PbCaZrNbO6 (F-43m) was studied in SevenNet-l3i5 (machine-learned potential), where its cell volume per atom equals 14.1 Å^3/atom.

Within PBEsol, GaAlSb2 (P-4m2, no. 115) is found to have a cell volume per atom of 29.0 Å^3/atom.

TlPbBr3 (Pm-3m, no. 221) was studied in SevenNet-l3i5 (machine-learned potential), where its cell volume per atom equals 42.1 Å^3/atom.

Within r²SCAN, layered perovskite Sr2TiO4 (at p = 2 GPa) is found to have a cell volume per atom of 13.5 Å^3/atom. Measurements on Sr2TiO4 (I4/mmm) at ambient pressure find a volume of 13.58 Å³/atom (diffraction).

Within r²SCAN, pyrargyrite (Ag3SbS3) (R3c, no. 161) is found to have a cell volume per atom of 22.8 Å^3/atom. In experiments on it, the volume is 21.91 Å³/atom (diffraction).

TaCr5N6 (P-6m2, no. 187) (-3% equibiaxial strain in (0001)) was studied in PBE, where its cell volume per atom equals 8.2 Å^3/atom.

In2Sb2Se3Te3 (Imm2) (-1% uniaxial strain along [001]) was studied in r²SCAN, where its cell volume per atom equals 28.4 Å^3/atom.

Y3Sc3AlN7 (R3m, no. 160) was studied in PBE, where its cell volume per atom equals 12.5 Å^3/atom.

anatase-type SnO2 was studied in rigid-ion Morse (force field), where its cell volume per atom equals 13.2 Å^3/atom. As measured, SnO2 (P42/mnm) has a volume of 11.97 Å³/atom (diffraction).

WPtS3Te (P3m1, no. 156) was studied in PBE+D3(BJ), where its cell volume per atom equals 19.5 Å^3/atom.

Within rVV10, PbZnSe2 (P-6m2, no. 187) is found to have a cell volume per atom of 31.6 Å^3/atom.

Within revTPSS, vacancy-ordered double perovskite Cs2WCl6 is found to have a cell volume per atom of 31.2 Å^3/atom. Experiment gives it a volume of 29.87 Å³/atom (293 K, diffraction).

η-Hf3N2 (R-3m) (-1% biaxial strain in the (0001) plane) was studied in r²SCAN, where its cell volume per atom equals 13.7 Å^3/atom.

SrHgO2 (Pnma) was studied in PET-OMat-S (machine-learned potential), where its cell volume per atom equals 16.5 Å^3/atom. Experiment gives SrHgO2 (P3221) a volume of 20.14 Å³/atom (diffraction).

wurtzite GaP (P63mc, no. 186) was studied in PBE, where its cell volume per atom equals 21.3 Å^3/atom. In the lab, GaP (F-43m) shows a volume of 20.24 Å³/atom (diffraction).

BiSbO4 (Cmmm, no. 65) was studied in CHGNet 0.3.0 (machine-learned potential), where its cell volume per atom equals 14.7 Å^3/atom. Experimentally, BiSbO4 (C2/c) has a volume of 12.86 Å³/atom (293 K, diffraction).